Calculated properties

According to PET-OMat-S (machine-learned potential), La3CuSiS7 [P63] has a mean atomic volume of 22.7 Å^3/atom.
Experimentally, unstrained Cu2La2O5 (Pbam) has a volume of 12.44 Å³/atom (10 K, diffraction). At the HSE06 level, Cu₂La₂O₅ [#55] (ε_biax = +0.8% in the (100) plane) shows a mean atomic volume of 12.5 Å^3/atom.
At the PBEsol level, Ga₂AlCo₂ [#164] shows a mean atomic volume of 13.2 Å^3/atom.
At the r2SCAN level, BaSrLa2N2O2 [R3m] (R3m order with 30% unlike pairs) shows a mean atomic volume of 19.3 Å^3/atom.
At the HSE06+D3 level, C₄H₈N₂O₂Se [#2] shows a mean atomic volume of 9.9 Å^3/atom.
In the lab, C2H2N6O4 (P21/c) at ambient pressure shows a volume of 11.47 Å³/atom (293 K, diffraction). At the r²SCAN+D4 level, C₂H₂N₆O₄ [#14] (at 4.5 GPa) shows a mean atomic volume of 9.2 Å^3/atom.
According to r2SCAN, TiTa₃C₄ [#221] has a mean atomic volume of 10.9 Å^3/atom.
According to HSE06, ZnSnSe3 [R-3] (remark: doubtful: it relaxed to a cell whose proportions differ from the given one's by over 8%) has a mean atomic volume of 26.8 Å^3/atom.
According to PET-OMat-S (machine-learned potential), Cd₃Mg₂Ba [#123] has a mean atomic volume of 26.6 Å^3/atom.
Measurements on unstrained CdSe (P63mc) find a volume of 28.05 Å³/atom (diffraction). According to OFR2, wurtzite cadmium(II) selenide (uniaxial strain ε = -1.2% along [11̄00]) has a mean atomic volume of 28.2 Å^3/atom.
In the lab, unstrained Tl2O (R-3m) shows a volume of 22.51 Å³/atom (diffraction). At the PET-MAD-S 1.6+D3(BJ) (machine-learned potential) level, Tl₂O (dithallium oxide) [#166] (uniaxial strain ε = -0.75% along [112̄0]) shows a mean atomic volume of 22.9 Å^3/atom.
According to r2SCAN, Cu3AuS2 [R32] (+1.5% uniaxial strain along [0001]) has a mean atomic volume of 19.0 Å^3/atom.